DFT results

Q: What does DFT (LDA) give for trigonal CoFe3NiPt in P3m1, #156 ((0001) plane strained biaxially by -2.25%, remaining dimensions unchanged)?
A: The average nearest-neighbor distance is 2.326 Å, the shortest Pt–neighbor distance in the first coordination shell is 2.482 Å and the largest Pt–ligand distance in the first coordination shell is 2.694 Å.

Task: estimate the PBEsol+D3(BJ) result for orthorhombic AgAuBi2 in Immm, #71.
Answer: average DOS within approximately ±0.2 eV of the Fermi level 0.473 states/eV per atom and average Fermi velocity 7.487 10⁵ m/s

Q: What does DFT (LDA) give for trigonal SSe3TaW in P3m1, #156 (remark: doubtful: it includes the strain energy of another functional's geometry)?
A: The enthalpy of formation is -0.81 eV atom⁻¹.

Task: estimate the GLLB-SC result for rhombohedral CdMgS2 in R-3m, #166 (-2.4% [11-20] uniaxial strain).
Answer: harmonic average of the effective mass of holes over crystal directions 0.802 mₑ

Task: estimate the DFT-PBEsol result for cubic Cd3P2 in Ia-3, #206.
Answer: average volume per atom 23.1 A^3/atom
In experiments on Cd3P2 (Pn-3m), the volume is 22.25 Å³/atom (diffraction).

Q: What does HSE06@PBE give for hexagonal In2O5Zn2 in P63/mmc, #194?
A: The theoretical minimum direct energy gap is 2.541 eV.

Task: estimate the HSE06@PBE result for a sheet of Mo3S8W (biaxial strain ε_∥ = +1.6%).
Answer: theoretical VBM–CBM gap 1.87 eV

Q: What does DFT-PBE give for rhombohedral As2Nb3V3 in R32, #155 (+1.6% strain along [11-20], no Poisson relaxation) (remark: doubtful)?
A: The average DOS within approximately ±0.2 eV of the Fermi level is 0.577 states/eV per atom.

Q: What does LDA (VWN) give for a sheet of MoS4Ta?
A: The average DOS within approximately ±0.2 eV of the Fermi level is 0.450 states/eV per atom.

Task: estimate the DFT (LDA) result for Si3Ge5 in P-43m.
Answer: incompressibility 83 GPa

Q: What does DFT (LDA) give for tetragonal Bi2Mg4Se in P4/mmm, #123?
A: The theoretical VBM–CBM gap is 0.00 eV.

Q: What does LAK give for CaCd2As2 in P-3m1 (+3% biaxial strain in the (0001) plane) (remark: doubtful: the result may have an error that comes from the set-up or the analysis)?
A: The min. optical phonon freq. at Γ (imag. as negative) is -87.49 1/cm.